crystal & space group & case & method & remark & result & observed \\
\hline
orthorhombic PtCo$_5$Mo$_2$ & #38 & - & PBEsol & - & N(E) within ~0.4 eV of E$_F$ 0.974 states/eV per atom; DOS spin polarization near E$_F$ -1.84 %; G$_{VRH}$ 136.6 GPa; Hill Young's modulus E$_H$ 354.0 GPa; highest Γ-point phonon frequency of the simulation cell 282.7 cm⁻¹; maximum local spin moment 0.434 Bohr magnetons & - \\
trigonal ordered ZrS$_{0.5}$Se$_{1.25}$Te$_{0.25}$ & #156 & - & r2SCAN+D3(BJ) & - & minimum optical phonon frequency ω$_{min}$ at the Γ point (imaginary modes negative) 17.17 cm⁻¹ & - \\
tetragonal LiTi & #129 & - & PBEsol & doubtful & N(E) within ~0.2 eV of E$_F$ 0.894 states/eV per atom; mean Fermi speed 2.554 10⁵ m/s & - \\
tetragonal SnIn & #123 & +1% axial strain in the [100] direction & LDA & - & calculated E$_{gap}$ 0.00 eV & unstrained SnIn (phase not stated): band gap 0 eV (a metal, no gap) \\
monoclinic WYN$_3$ & #11 & - & r2SCAN & - & minimum optical phonon frequency ω$_{min}$ at the Γ point (imaginary modes negative) 80.96 cm⁻¹; mean electronic dielectric constant ε$_∞$ 6.646; n$_{avg}$ (long-wavelength limit, mean over directions) 2.578 & - \\
tetragonal AlAuCa & #129 & - & r2SCAN & - & phonon-limited in-plane resistivity ρ$_{ab}$ at room temperature 10.58 μΩ-cm; c-axis resistivity due to electron-phonon scattering at room temperature 68.61 μΩ-cm; λ 0.390; electronic mean free path at room temperature 9.041 nm & - \\
monoclinic Li$_3$BrICl & #9 & biaxially strained by +0.75% in the (100) plane & PBEsol & - & minimum optical phonon frequency ω$_{min}$ at the Γ point (imaginary modes negative) 34.72 cm⁻¹; mean electronic dielectric constant ε$_∞$ 2.955; n$_{avg}$ (long-wavelength limit, mean over directions) 1.719 & - \\
SnSi5 & P3m1 & +3% biaxial strain in the (0001) plane & PBEsol & - & volume per atom 23.2 Å³ per atom & - \\
trigonal ordered Cs$_{1.5}$Na$_{0.5}$Mo$_{0.5}$W$_{0.5}$O$_4$ & #156 & - & MGGAC & doubtful & m$_h$* (harmonic average over directions) 4.929 mₑ & - \\
orthorhombic AlB$_3$P$_2$Sb$_2$ & #35 & at a pressure of 12 GPa & HSE06 & - & volume per atom 15.4 Å³ per atom & - \\
beta-zinc molybdenum oxide & - & -4.5% biaxial strain parallel to (100), zero out-of-plane strain & HSE06 & - & average nearest-neighbor distance ⟨d$_{NN}$⟩ 1.817 angstrom; minimum first-shell coordination distance d$_{min}$ of Mo 1.746 angstrom; maximum first-shell Mo–neighbour separation r$_{max}$ 1.850 angstrom & - \\
trigonal Zr$_6$C$_2$N & #162 & - & r2SCAN+SOC & - & calculated E$_{gap}$ 0.00 eV & - \\
Au3InSnBi & R3 & - & TM & - & N(E) within ~0.2 eV of E$_F$ 0.425 states/eV per atom & - \\
monoclinic magnesium metavanadate & #12 & - & MS0 & doubtful: it includes the strain energy of another functional's geometry & ΔH$_f$ -2.59 eV atom⁻¹ & formation enthalpy -2202 kJ/mol (298 K) \\
tetragonal Au$_2$Zr & #139 & - & rev-vdW-DF2 & - & N(E) within ~0.2 eV of E$_F$ 0.555 states/eV per atom; mean Fermi speed 2.525 10⁵ m/s & - \\
hexagonal zirconium disilicide & #191 & - & WC & - & volume per atom 16.5 Å³ per atom & ZrSi2 (Cmcm): volume 16.79 Å³/atom (diffraction) \\